DFT results

Within QSGW, hexagonal GaP (biaxial ε_∥ = -2.25%, (11-20) plane) is found to have a computed band gap of 1.9 eV. When GaP (P63mc) is measured, the band gap is 2.19 eV (nanostructure, film, 10 K, photoluminescence excitation).
rhombohedral Al1 As1 La1 P1 in R3m (with the lattice vectors of TlAlPAs) was studied in r2SCAN meta-GGA, where its mean distance to the nearest neighbour equals 2.455 Å and its mean distance from the La site to its 4 nearest neighbours equals 2.688 Å.
Within DFT (PBEsol), AgTl3P2Se2 in P-4m2 is found to have a lowest optical phonon at the zone centre (negative if imaginary) of 27.83 cm⁻¹.
Within rVV10, monoclinic F4 Se1 in P2_1 (P = 1 GPa) (remark: doubtful) is found to have a volume of 15 Å³/atom.
rhombohedral F in R-3m was studied in DFT-LDA (remark: doubtful: the pseudopotential, basis or grid may have caused an error), where its volume equals 11 Å³/atom.
Within PBEsol+DMFT, B19 VPt is found to have a largest lasting moment of a d shell in the paramagnet of 0.500 μB, a largest instantaneous moment of a d shell of 1.975 μB and a mass enhancement of the quasiparticles of 1.499.
tetragonal Ca1 S2 in I4/mcm was studied in DFT-LDA, where its energy of formation equals -1.7 eV/atom.
Zr4AgGa in I422 (-1.6% uniaxial strain along [100]) was studied in MACE-MPA-0 (machine-learned potential) (remark: without LO-TO splitting), where its top optical phonon equals 155 cm-1.
Mg3ZnSe4 in Amm2 (+2% biaxial strain in the (010) plane) was studied in DFT (PBEsol), where its volume equals 27 Å³/atom.
A15 Ti3Hg in Pm-3n was studied in SevenNet-0 (machine-learned potential), where its volume equals 18 Å³/atom. In the lab, Ti3Hg (Pm-3n) shows a volume of 17.44 Å³/atom (diffraction).
trigonal Ba1 O6 Pd2 Ra1 in P3m1 was studied in r2SCAN meta-GGA, where its lowest optical phonon at the zone centre (negative if imaginary) equals 64.91 cm⁻¹, its mean electronic relative permittivity equals 5.260, its long-wavelength refractive index (mean over directions) equals 2.293 and its birefringence (extraordinary less ordinary index) equals 0.673.
Within r2SCAN meta-GGA, tetragonal Ag1 Al2 As1 Te2 in I-4m2 is found to have a volume of 28 Å³/atom.